Computed values

hybrid DFT (HSE06) gives O5 P1 Ta1 (P4/nmm) a volume of 12 Å³/atom. When O5 P1 Ta1 (P21/c) is measured, the volume is 14.08 Å³/atom (diffraction).

r²SCAN+SOC gives Pd1 Pt2 Sb2 (R-3m) (+1% uniaxial strain along [1-100]) a density of states within about 0.2 eV of the Fermi level of 0.366 states/eV per atom.